{"compound": "K₂TaBr₆", "space_group": "Fm-3m", "method": "MACE-MPA-0 (machine-learned potential)", "volume [Å³ per atom]": 34}
{"compound": "Ta₆O", "space_group": "C2/m", "method": "r²SCAN", "volume [Å³ per atom]": 16}
{"compound": "NaCl-type CdS", "method": "r²SCAN", "volume [Å³ per atom]": 20, "expt.": "CdS (F-43m): volume = 24.81 Å³/atom (diffraction)"}
{"compound": "Ta₃Mn₈Hg", "space_group": "P3m1", "method": "GGA-PBEsol", "volume [Å³ per atom]": 13}
{"compound": "Mg2Cd3ZnO6", "space_group": "P2/m", "system": "-1% uniaxial strain along [010]", "method": "r²SCAN", "volume [Å³ per atom]": 12}
{"compound": "NiGe₂", "space_group": "Cmce", "method": "MACE-MPA-0 (machine-learned potential)", "volume [Å³ per atom]": 15}
{"compound": "PbZn₄Se₅", "space_group": "I-4m2", "method": "GGA-PBEsol", "volume [Å³ per atom]": 25}
{"compound": "W₁₀O₂₉", "space_group": "P2/m", "method": "HSE", "remark": "doubtful: the cell isn't fully relaxed", "volume [Å³ per atom]": 14, "expt.": "volume = 13.67 Å³/atom (diffraction)"}